Calculated properties

1. NiSb2O6 (P42/mnm): r2SCAN+U volume 11.2 Å³ per atom
2. delafossite CuLaO2: HSE06+D3 volume 17.6 Å³ per atom; vs experimental value: volume = 18.10 Å³/atom (diffraction)
3. Ca2HgTl intermetallic (No. 38): r2SCAN meta-GGA volume 28.8 Å³ per atom
4. Dy6Mn23 (Fm-3m): r2SCAN meta-GGA volume 17.7 Å³ per atom
5. PbPdF4 (lead palladium fluoride) (No. 140): optB86b-vdW volume 15.8 Å³ per atom
6. Ni4Ga3Si (nickel gallium silicide) (No. 146): r2SCAN meta-GGA volume 11.9 Å³ per atom
7. α-Sb2Te3: r2SCAN+rVV10 volume 32.8 Å³ per atom; vs experimental value: volume = 31.97 Å³/atom (302 K, diffraction)
8. NaCaBe2(BO3)2F (Cc): r2SCANh volume 10.0 Å³ per atom; vs experimental value: volume = 10.10 Å³/atom (293 K, diffraction)
9. spinel Sc2ZnO4: HSEsol volume 11.6 Å³ per atom
10. YAgSb (F-43m): r2SCAN+rVV10 volume 25.1 Å³ per atom
11. TaFeSi (tantalum iron silicide) (No. 62): r2SCAN meta-GGA volume 13.6 Å³ per atom
12. Li3CuF6 (lithium copper fluoride) (No. 148): r2SCAN meta-GGA volume 10.0 Å³ per atom